Task: estimate the r2SCAN shifted to the HSE06 gap result for KTl(SH)2 (I4/m).
Answer: refractive index at 589 nm (E ⊥ c) 2.34 and refractive index along the c axis at 589 nm 2.30

Q: What does r²SCAN give for CoIr₂Ga₃ intermetallic (P4/mmm, no. 123)?
A: The bulk resistivity times mean free path along the axis where the product is largest is 45.8 ×10⁻¹⁶ Ω m².

Q: What does r2SCAN+rVV10 give for FrAs₄O₆Cl (P6/mmm, no. 191)?
A: The ⟨V_Bader⟩(Fr) is 39.9 Å^3, the ⟨V_Bader⟩(As) is 15.9 Å^3, the ⟨V_Bader⟩(O) is 15.4 Å^3 and the ⟨V_Bader⟩(Cl) is 32.8 Å^3.

Q: What does r²SCAN give for TaNbMo₃ intermetallic (C2/m, no. 12)?
A: The absorption cross section per unit volume of a small sphere in water from 400 to 700 nm is 10 μm²/μm³ and the absorption cross section per unit volume of a small sphere in water from 700 to 1350 nm is 3.7 μm²/μm³.

Q: What does r²SCAN give for Zr₃Ru₂Pd intermetallic (P4/mmm, no. 123)?
A: The bulk resistivity times mean free path along the axis where the product is largest is 12.0 ×10⁻¹⁶ Ω m².

Q: What does r²SCAN give for CoNiGa₂ intermetallic (Cmcm, no. 63)?
A: The bulk resistivity times mean free path along the axis where the product is largest is 11.9 ×10⁻¹⁶ Ω m² and the degree of spin polarization of the current is 67 %.

Q: What does r²SCAN give for Sr₁₂Cu₅In intermetallic (Immm, no. 71)?
A: The atomic volume is 36 Å³/atom.

Q: What does HSE give for Cr4WF12 (I4/mmm)?
A: The maximum magnitude of the atomic-sphere moment μ(Cr) is 3.11 μB and the maximum magnitude of the atomic-sphere moment μ(W) is 1.11 μB.

Task: estimate the r²SCAN result for the lanthanum titanium sulfide LaTi₄S₈ (R3̄m, no. 166).
Answer: elastic stiffness constant C11 136 GPa, elastic stiffness constant C12 28.3 GPa, elastic stiffness constant C13 31.1 GPa, elastic stiffness constant C33 88.6 GPa, elastic stiffness constant C44 29.9 GPa and elastic stiffness constant C14 -12.8 GPa

Q: What does r2SCAN+rVV10 give for the yttrium indium sulfide Y₂InS (R3m, no. 160)?
A: The bulk resistivity times mean free path along the axis where the product is largest is 33.4 ×10⁻¹⁶ Ω m².

Task: estimate the r2SCAN+U result for the thallium zinc manganese fluoride Tl₃Zn₂MnF₉ (P3̄m1, no. 164).
Answer: hole effective mass in the ab plane 2.3 m_e and effective mass of holes in the c direction 3.7 m_e

Task: estimate the r2SCAN+U result for the nickel tungsten oxide NiWO₄ (C2/m, no. 12).
Answer: atomic volume 12 Å³/atom
As measured, NiWO4 (P2/c) has a volume of 10.65 Å³/atom (diffraction).

Task: estimate the r²SCAN result for Ca₂Pd₃Al intermetallic (R3̄m, no. 166).
Answer: atomic volume 19 Å³/atom

Task: estimate the r²SCAN result for Fe₂CuGa intermetallic (P4/mmm, no. 123).
Answer: V_zz at the Ga nucleus -4.01 ×10²¹ V/m², EFG asymmetry parameter η at the Ga site 0.00, Ga quadrupolar coupling magnitude 16.6 MHz and highest Ga NQR frequency 8.28 MHz

Task: estimate the r2SCAN+rVV10 result for the francium gold chloride Fr₃AuCl₂ (Immm, no. 71).
Answer: electron mass parallel to the b-axis 0.43 m_e, m_e* along a 0.69 m_e and electron effective mass along the c axis 1.6 m_e

Task: estimate the r2SCAN+rVV10 shifted to the HSE06 gap result for Ba₅SiO₄Br₆ (C2/c, no. 15).
Answer: static index of refraction (electronic only) 1.83, ε_inf 3.34, real part of the complex refractive index at 589 nm 1.86, optical birefringence (λ → ∞) 0.014, Δn(589 nm) 0.015 and Abbe no. 39

Task: estimate the r²SCAN result for Ca₃Mg intermetallic (Cmcm, no. 63).
Answer: bulk resistivity times mean free path along the axis where the product is largest 41.2 ×10⁻¹⁶ Ω m²

Task: estimate the r²SCAN result for the titanium iron oxide Ti₄Fe₂O (Fd3̄m, no. 227).
Answer: 3d orbital population per Ti atom (occupied states) 2.9, titanium 3d band centre (filled states only, Fermi level at zero) -1.90 eV, 3d orbital population per Fe atom (occupied states) 6.8, iron 3d band centre (filled states only, Fermi level at zero) -2.35 eV, 2p orbital population per O atom (occupied states) 4.9 and oxygen 2p band centre (filled states only, Fermi level at zero) -7.39 eV

Task: estimate the r²SCAN result for AcNpO₄(OH)₂ (P1̄, no. 2).
Answer: energy above hull (E_hull) 23 meV/atom, cohesive energy per atom 5.43 eV atom⁻¹, ρ 6.76 g/cm³ and spin-orbit-corrected formation energy per atom -2.501 eV atom⁻¹

Task: estimate the r²SCAN result for the copper nickel oxide Cu₂NiO₂ (C2/c, no. 15).
Answer: electron effective mass along a direction 23° from [100] 0.66 m_e, electron effective mass at 23° from the normal to the ab plane 2.2 m_e and electron mass parallel to the b-axis 11 m_e

Task: estimate the r2SCAN+U result for CaFe₂Ti₂(PO₄)₆ (R3, no. 146).
Answer: atomic volume 13 Å³/atom

Q: What does r2SCAN+rVV10 give for Sr2CaSnSe4 (P2/m)?
A: The valence-band separation E_v1 − E_v2 is 1.10 eV.

Q: What does r²SCAN give for Cs₂BaP₄O₁₂ (I4̄, no. 82)?
A: The r2SCAN-calculated gap in the absence of spin-orbit effects is 6.39 eV.

Q: What does r2SCAN+rVV10 give for the bismuth rhodium telluride BiRh₂Te₃ (P3̄m1, no. 164)?
A: The E_f is -0.4 eV atom⁻¹.

Task: estimate the r²SCAN result for Ti₂Pd₆Pt intermetallic (C2/m, no. 12).
Answer: lightness in the CIE L*a*b* color space 84, CIE 1976 a* coordinate -2, b* coordinate in CIELAB colour space -2 and chroma C* 3

Q: What does r2SCAN+rVV10 give for Rb2AuTaTe4 (Fddd)?
A: The Ta–Te nearest-neighbor distance is 2.64 Å, the Au–Te nearest-neighbor distance is 2.74 Å and the Rb–Te nearest-neighbor distance is 3.67 Å.

Task: estimate the r2SCAN+rVV10 result for C13H14Cl2N4OZn (P2/c).
Answer: m_h* (15° from a*) 7.5 m_e, b-axis hole effective mass 17 m_e and valence-band hole effective mass at an angle of 15° to c 25 m_e

Task: estimate the r²SCAN result for HfZrSi2 (P21/m).
Answer: ε_2 at 0.5 eV excluding the intraband (Drude) term 61, ε_2 at 0.75 eV excluding the intraband (Drude) term 48, ε_2 at 1 eV excluding the intraband (Drude) term 39, ε_2 at 1.25 eV excluding the intraband (Drude) term 31, ε_2 at 1.5 eV excluding the intraband (Drude) term 26 and ε_2 at 2 eV excluding the intraband (Drude) term 19

Q: What does r²SCAN give for Y₄Ni₄Ga intermetallic (C2/m, no. 12)?
A: The plasma frequency is 3.25 eV, the v_F,rms is 3.35 ×10⁵ m/s, the resistivity–mean free path product (ρλ) is 16.7 ×10⁻¹⁶ Ω m², the ħω_p,min is 2.52 eV, the largest principal plasma frequency is 4.29 eV and the ρ × λ (best axis) is 10.3 ×10⁻¹⁶ Ω m².

Q: What does r²SCAN give for RhPd₂Ga₃ intermetallic (P4/mmm, no. 123)?
A: The ε_2 at 3 eV excluding the intraband (Drude) term is 11 and the ε_2 at 5 eV excluding the intraband (Drude) term is 6.3.

Q: What does r²SCAN give for Mn₂Pd₉Al intermetallic (P4/mmm, no. 123)?
A: The magnetic moment is 0.0 μB/atom.

Task: estimate the r²SCAN result for Ru₂NbSn intermetallic (I4/mmm, no. 139).
Answer: ⟨V_Bader⟩(Ru) 17.6 Å^3, ⟨V_Bader⟩(Nb) 13.1 Å^3 and ⟨V_Bader⟩(Sn) 15.9 Å^3